DFT results

Th3P4-type N₄Zr₃, Zn interstitial
functional: a hydrogen-like model (on r2SCAN's band mass)
remark: a hydrogen-like estimate
position of the defect's donor level below E_CBM: 0.00 eV
ionisation energy of the defect's deepest level with respect to the closer band edge: 0.01 eV

Nb₅Os (space group Cmmm)
functional: r2SCAN meta-GGA
total magnetic moment per atom: 0.00 μB per atom

Co₄GaMn₃ (space group I4/mmm)
functional: r2SCAN meta-GGA
formation energy E_f of the most favorable swap defect between two different elements: -0.44 eV

Ag₂BaGeS₄ (space group I4̄2m)
functional: HSE06+D3
average volume per atom: 22.5 Å³ per atom
experiment: volume 23.36 Å³/atom (diffraction)

Au₃Pd (space group I4/mmm), face: (1 1 2)
functional: r2SCAN meta-GGA
remark: on (112)
r2SCAN-calculated potential of zero charge (PZC): 0.57 V
area-specific electrochemical double-layer capacitance at the r2SCAN level: 13.5 μF/cm²

InLi₂Mg (space group Fm3̄m)
functional: r2SCAN meta-GGA
B_0: 33 GPa

Au₃In₃Pd₂ (space group P4/mmm)
functional: r2SCAN+rVV10
B_0: 138 GPa

Al₂O₄Sr (space group C2)
functional: r2SCAN meta-GGA
total magnetic moment per atom: 0.00 μB per atom

Cd7Al8SnSb8Te8 (space group P1)
functional: a fit to the RPA's screening (on r2SCAN's bands)
inverse range of the dielectric screening: 1.13 Å⁻¹

Co₇Y₂ (space group R3̄m), neutral Y vacancy, under yttrium-rich conditions
functional: r2SCAN meta-GGA
E_form: 1.72 eV

Ag₃Al (space group P4/nmm)
functional: r2SCAN meta-GGA
B_0: 102 GPa

orthorhombic O₃SnSr (space group Pnma), (100) surface
functional: r2SCAN+rVV10
surface formation energy: 1.62 J/m2